DFT results

EAM (force field) gives CoPtPdNi (space group Pm) (-0.5% biaxial strain in the (001) plane) a volume of 12.8 Å³ per atom.
r2SCAN predicts that LaYAl2O6 (space group R32) has a volume of 10.5 Å³ per atom.
rigid-ion Morse (force field) predicts that tetragonal BaO3Ti (at 8 GPa) has a volume of 12.3 Å³ per atom. In experiments on BaO3Ti (P4mm) at ambient pressure, the volume is 12.86 Å³/atom (diffraction).
PET-OMat-S (machine-learned potential) predicts that BiSb (space group #216) has a volume of 45.6 Å³ per atom.
PET-OMat-S (machine-learned potential) predicts that AlGa3N2P2 (space group #8) (-1.6% uniaxial strain along [010]) has a volume of 15.6 Å³ per atom.
LDA predicts that MoO6Te (space group #127) has a volume of 12.6 Å³ per atom.
PET-OMAD-S (machine-learned potential) gives CTi (space group #186) a volume of 11.7 Å³ per atom. Experimentally, CTi (Fm-3m) has a volume of 10.13 Å³/atom (diffraction).
PET-OMat-S (machine-learned potential) gives MnO6Sr2Ti (space group #123) (at 12 GPa) (remark: not the ground state) a volume of 11.2 Å³ per atom.
PBEsol predicts that Hg2ZnTe3 (space group C2) (+1% biaxial strain in the (100) plane) has a volume of 28.8 Å³ per atom.
SevenNet-l3i5 (machine-learned potential) predicts that Na3NbO8 (space group #121) has a volume of 13.6 Å³ per atom.
PBEsol gives AuBa2S4Sb (space group #47) a volume of 27.8 Å³ per atom.
rigid-ion Morse (force field) predicts that tetragonal GeO2 (+1.6% uniaxial strain along [100]) has a volume of 9.5 Å³ per atom. Experiment gives unstrained GeO2 (P42/mnm) a volume of 9.20 Å³/atom (diffraction).
LDA predicts that O6Pb2SnZr (space group #87) (at 8 GPa) has a volume of 13.0 Å³ per atom.
r2SCAN predicts that Nb2TaW3 (space group #10) has a volume of 16.8 Å³ per atom.
LDA predicts that rutile HfO2 (space group #136) has a volume of 12.1 Å³ per atom. As measured, HfO2 (P21/c) has a volume of 11.53 Å³/atom (diffraction).
PBE+D3(BJ) predicts that AlB5P6 (space group Amm2) has a volume of 16.3 Å³ per atom.
LDA gives Ag2BiIn2 (space group #8) (remark: doubtful: it relaxed to a cell whose proportions differ from the given one's by over 8%) a volume of 22.1 Å³ per atom.
MACE-MPA-0 (machine-learned potential) gives Pb2LaVO6 (space group Pmm2) a volume of 17.5 Å³ per atom.
PBEsol gives Li2La2Ti3O10 (space group I4/mmm) (at 8 GPa) a volume of 10.6 Å³ per atom.
EAM (force field) predicts that TiW (space group #65) (-3% uniaxial strain along [010]) has a volume of 16.5 Å³ per atom.
PBE gives Y3TaO7 (space group Cmcm) (-2% biaxial strain in the (001) plane) a volume of 13.1 Å³ per atom. Measurements on unstrained Y3TaO7 (C2221) find a volume of 13.17 Å³/atom (diffraction).
PBEsol gives TiWO5 (space group I4mm) a volume of 17.4 Å³ per atom.
PBE predicts that Ge4PbSiTa2 (space group #111) has a volume of 26.7 Å³ per atom.
PBE gives MoRe3S4Te4 (space group #160) (-3% biaxial strain in the (0001) plane) a volume of 21.4 Å³ per atom.